DFT results

Compound	Symmetry	System	Theory	Remark	Result	measured
InGaAl4P6	P3m1	-	r²SCAN	-	volume 21.4 Å³ per atom	-
In2MgS4	Fd-3m	-	r²SCAN	-	computed band gap 2.18 eV	-
InSbSeTe2	R3m	isolated sheet, 2 layers	PBEsol	-	computed smallest direct gap 0.301 eV	-
Ge2N4Si	Fd-3m	Sb_Si, 1 in 8	PBEsol	-	lattice constant a 8.136 Å; mean distance from the doped site to its 4 nearest neighbours 1.993 Å; change in volume per atom 2.365 %	-
ordered W0.5Mo0.5Te2	Pmma	-	HSE06@PBE	-	computed band gap 1.13 eV	-
Ti5CN4	C2/m	neutral Ti vacancy (next to 6 N), 30-atom cell	rev-vdW-DF2	-	density of states within about 0.4 eV of the Fermi level 0.305 states/eV per atom	-
CuGaO8W2	P2	-	HSE06	-	computed widest gap near the Fermi level 1.471 eV; computed gap between filled and empty levels 1.471 eV	-
ordered Zr0.5Ti0.5Si2	Amm2	-	PBEsol	-	volume 15.2 Å³ per atom	-
wilkmanite (Ni3Se4)	-	(001) facet, 10.5 Å film	PBE	-	work function 5.12 eV	-
Ge-I	-	-	CHGNet 0.3.0 (machine-learned potential)	-	volume 23.9 Å³ per atom	volume = 22.64 Å³/atom (298 K, diffraction)
ordered Hf0.5Zr0.5N	P4/mmm	(110) facet, 6.9 Å film	PBEsol	doubtful: it includes the strain energy of another functional's geometry	surface energy 1.68 J/m²	-
CdMg2S4Zn	R-3m	(11-20) facet, 3.7 Å film	SevenNet-0 (machine-learned potential)	-	surface energy 0.20 J/m²	-
lonsdaleite (C)	P63/mmc	(10-10) surface, 13.1 Å film, hydrogen-capped	PBE0@PBE	-	computed smallest direct gap 3.326 eV	bulk C (diamond, Fd-3m): smallest direct gap = 7.02 eV (single crystal, 295 K, type IIb, optical)
spinel LiO4Ti2	Fd-3m	-	GFN1-xTB (tight binding)	-	density of states within about 0.4 eV of the Fermi level 0.500 states/eV per atom	-
BiGeSbTe4	R3m	-	LDA	-	formation energy -0.14 eV per atom	-
Ge2O6Sn	C2	-	MACE-MPA-0 (machine-learned potential)	-	transverse speed of sound in a polycrystal 1.985 km/s; elastic Debye temperature 261.6 K	-
Bi4Sb2Te9	-	isolated sheet	LAK	doubtful: it includes the strain energy of another functional's geometry	formation energy -0.06 eV per atom	-
GeSi3TaW3	Pmm2	-	rSCAN	-	density of states within about 0.4 eV of the Fermi level 0.550 states/eV per atom	-
TaSnS4	P2/m	sheet, 1 layer	LDA	doubtful: it includes the strain energy of another functional's geometry	formation energy -0.75 eV per atom	-
monoclinic HNaO	-	(010) facet, 11.8 Å film	PBE+D3	doubtful: it includes the strain energy of another functional's geometry	surface energy 0.68 J/m²	-
BaO12PbSn4Sr2	P4/mmm	-	PBEsol	-	density 7.230 g/cm³; mean distance to the nearest neighbour 2.205 Å; lattice constant a 5.776 Å; lattice constant c 8.169 Å; mean distance from Ba to its 12 nearest neighbours 2.914 Å; mean distance from Pb to its 12 nearest neighbours 2.909 Å	-
TaMo3S6Te2	P-6m2	Bi substituting for Te, 1 in 6	PBE+D3(BJ)	-	lattice constant a 3.251 Å; lattice constant c 25.11 Å; mean distance from the doped site to its 3 nearest neighbours 2.913 Å; change in volume per atom 0.065 %	-
AlAs2Ga3Sb2	Pmm2	Ge_As (next to 1 Al and 3 Ga), 12.5% Ge	r²SCAN	-	computed widest gap near the Fermi level 0.428 eV; computed gap between filled and empty levels 0.000 eV	-
Cu3Au-type Pt3Sc	-	-	r²SCAN	doubtful	density of states within about 0.4 eV of the Fermi level 0.612 states/eV per atom	-
ZrSeTe	P3m1	neutral Se vacancy, 27-atom cell	r2SCAN+D3(BJ)	-	density of states within about 0.4 eV of the Fermi level 0.327 states/eV per atom	-
ilmenite-type MnO3Sn	R-3	Nb_Sn, 1 in 8	PBE	doubtful	net spin moment of the cell 0.029 μB; largest spin moment on one atom 4.066 μB	-
MgHg3Te4	P-43m	-	PET-OMat-S (machine-learned potential)	-	energy of mixing from MgTe and HgTe in the F-43m structure 10.54 meV/atom	-
ordered InP0.5As0.5	P3m1	Si_As (site 3 of 3), 8.33% Si	LAK	doubtful: the moment doesn't fit the electron count, so bands are partly filled on this k-mesh	computed widest gap near the Fermi level 0.663 eV; computed gap between filled and empty levels 0.000 eV	-
Al12NbTa2Ti	Pmmm	neutral Al_Ta, 32-atom cell, from the pure elements	MACE-MPA-0 (machine-learned potential)	-	formation energy 2.07 eV	-
ordered CsCl0.5I0.5	R-3m	neutral Cl_i, 28-atom cell	PBE	-	net spin moment of the cell 1 μB; largest spin moment on one atom 0.271 μB	-
Al6AsP5	P31m	-	r²SCAN	-	hole mass (harmonic mean over directions) 0.427 m_e	-
ordered Ge0.1Si0.9	R3m	P_Si (site 4 of 9), 1 in 36	PBEsol	-	substitution energy 0.12 eV	-